Within DFT-LDA, scheelite-type CaMoO4 is found to have an isotropic shear modulus of 38.1 GPa, an isotropic Young's modulus of 101 GPa, an isotropic Poisson's ratio of 0.323, an elastic constant C11 of 166 GPa, an elastic constant C12 of 81.2 GPa and an elastic constant C13 of 55.6 GPa. When it is measured, the shear modulus is 39.9 GPa (powellite, single crystal, 298 K, isotropic average), the Young's modulus is 103 GPa, the Poisson's ratio is 0.291 (293 K, Hill average from single-crystal elastic constants), the C11 is 144 GPa (single crystal, 293 K), the C12 is 65 GPa (powellite, single crystal, 298 K) and the C13 is 44.6 GPa (single crystal). Within HSEsol, B2 RuAl is found to have an isotropic shear modulus of 122 GPa, an isotropic Young's modulus of 313 GPa, an isotropic Poisson's ratio of 0.280, an elastic constant C11 of 375 GPa, an elastic constant C12 of 167 GPa and an elastic constant C13 of 167 GPa. In the lab, RuAl (Pm-3m) shows a shear modulus of 106 GPa (polycrystal, experimental column of Table 8), a Young's modulus of 267 GPa (B2) and a Poisson's ratio of 0.28 (polycrystal, experimental column of Table 8). Within PBE0, BiCuOSe [P4/nmm] is found to have an isotropic shear modulus of 37.3 GPa, an isotropic Young's modulus of 98.0 GPa, an isotropic Poisson's ratio of 0.313, an elastic constant C11 of 159 GPa, an elastic constant C12 of 68.1 GPa and an elastic constant C13 of 60.2 GPa. As measured, it has a Young's modulus of 76.5 GPa (298 K) and a Poisson's ratio of 0.25 (298 K). Within PBE0, B2 CoAl is found to have an isotropic shear modulus of 129 GPa, an isotropic Young's modulus of 287 GPa, an isotropic Poisson's ratio of 0.116, an elastic constant C11 of 266 GPa, an elastic constant C12 of 54.3 GPa and an elastic constant C13 of 54.3 GPa. Experiment gives it a Young's modulus of 300 GPa. cubic BaF2 was studied in r2SCANh, where its isotropic shear modulus equals 26.0 GPa, its isotropic Young's modulus equals 68.4 GPa, its isotropic Poisson's ratio equals 0.316, its elastic constant C11 equals 95.4 GPa, its elastic constant C12 equals 45.1 GPa and its elastic constant C13 equals 45.1 GPa. As measured, BaF2 (Fm-3m) has a shear modulus of 25.16 GPa (fluorite, single crystal, 295 K, Hill average of single-crystal constants, ultrasonic pulse), a Young's modulus of 65 GPa, a Poisson's ratio of 0.303 (fluorite, single crystal, 295 K, Hill average of single-crystal constants, ultrasonic pulse), a C11 of 91.99 GPa (single crystal, 298 K) and a C12 of 41 GPa (frankdicksonite, single crystal, 298 K). HoVO4 [I4_1/amd] was studied in optB88-vdW, where its isotropic shear modulus equals 52.8 GPa, its isotropic Young's modulus equals 141 GPa, its isotropic Poisson's ratio equals 0.333, its elastic constant C11 equals 259 GPa, its elastic constant C12 equals 51.1 GPa and its elastic constant C13 equals 86.7 GPa. When it is measured, the C11 is 246.4 GPa. cubic diamond (C) was studied in r2SCAN+rVV10, where its isotropic shear modulus equals 550 GPa, its isotropic Young's modulus equals 1175 GPa, its isotropic Poisson's ratio equals 0.0686, its elastic constant C11 equals 1114 GPa, its elastic constant C12 equals 124 GPa and its elastic constant C13 equals 124 GPa. Experimentally, it has a shear modulus of 533.4 GPa (diamond), a Young's modulus of 1000 GPa (diamond, 298 K), a Poisson's ratio of 0.07 (diamond, 298 K), a C11 of 1076 GPa (diamond, single crystal, 298 K, adiabatic) and a C12 of 125 GPa (cubic, single crystal). alpha-NbO2 [I4_1/a] was studied in DFT (PBEsol), where its isotropic shear modulus equals 83.2 GPa, its isotropic Young's modulus equals 223 GPa, its isotropic Poisson's ratio equals 0.337, its elastic constant C11 equals 361 GPa, its elastic constant C12 equals 112 GPa and its elastic constant C13 equals 181 GPa. Measurements on it find a shear modulus of 97.19 GPa (tetragonal, 296 K, Hill average from single-crystal constants, ultrasonic pulse), a Poisson's ratio of 0.319 (tetragonal, 296 K, Hill average from single-crystal constants, ultrasonic pulse), a C11 of 433 GPa (295 K, ultrasonic velocities), a C12 of 93 GPa (low-temperature phase (distorted rutile), single crystal, low temperature) and a C13 of 171 GPa (single crystal, 293 K).